cubic TiNiSi(110) surface (space group F-43m), thickness t = 5.9 Å by SevenNet-l3i5 (machine-learned potential) -> surface formation energy 1.93 J/m2
tetragonal Ba2RuNbO6 (space group P4/mmm), N-for-O substitution (N_O) (next to 2 Nb), doped with 8.33% nitrogen by PBE -> DOS near EF (about ±0.4 eV) 0.292 states/eV per atom, spin polarization around the Fermi energy -16.75 %
La3YAl4O12 (space group Im-3m) by PBEsol -> theoretical density 6.372 g/cm^3, average nearest-neighbor distance 2.026 angstrom, cell length a 7.488 angstrom, mean interatomic distance between lanthanum and its 12 nearest neighbouring atoms 2.656 angstrom, mean interatomic distance between yttrium and its 12 nearest neighbouring atoms 2.623 angstrom
tetragonal PdPb2(101) surface (space group I4/mcm), thickness t = 11.1 Å by PBEsol -> calculated bandgap 0.00 eV; vs measured: bulk PdPb2 (I4/mcm): band gap = 0 eV (a metal, no gap)
CaGa2GeTe (space group P63mc), neutral Ga-on-Te antisite, 30-atom cell, from the pure elements by PBEsol (remark: doubtful: it includes the strain energy of another functional's geometry) -> formation enthalpy 1.58 eV
CdHg2S3 (space group P3m1), (11-20) surface, 8.3 Å film by TPSS -> calculated smallest valence-to-conduction band gap at the same k-point 1.146 eV
CrSiTeS2, isolated sheet by PBE (remark: not the ground state) -> average nearest-neighbor distance 2.295 angstrom, distance between the outermost atomic planes 3.824 angstrom, cell length a 6.168 angstrom, lattice constant b 10.82 angstrom, mean interatomic distance between tellurium and its 3 nearest neighbouring atoms 2.693 angstrom, mean interatomic distance between sulfur and its 3 nearest neighbouring atoms 2.371 angstrom
GaBAs2 (space group R3m), (11-20) surface, 7.4 Å film by SCAN -> ionization potential 5.24 eV
orthorhombic BaPb(010) surface (space group Cmcm), thickness t = 19.4 Å by PBEsol (remark: doubtful: it includes the strain energy of another functional's geometry) -> surface formation energy 0.28 J/m2
B20 rhodium germanide(001) surface (space group P2_13), thickness t = 9.7 Å by PBE -> DOS near EF (about ±0.2 eV) 0.541 states/eV per atom
rhombohedral InGa4AlSb6 (space group R3) by PBEsol -> cell length a 7.551 angstrom, cell parameter along the c axis 21.56 angstrom
cubic diamond (carbon), B at a substitutional site (B_C), 1 in every 54 substituted by r2SCAN -> cell length a 3.570 angstrom, average distance from the dopant site to its 4 nearest neighbors 1.582 angstrom, change in cell volume per atom 0.577 %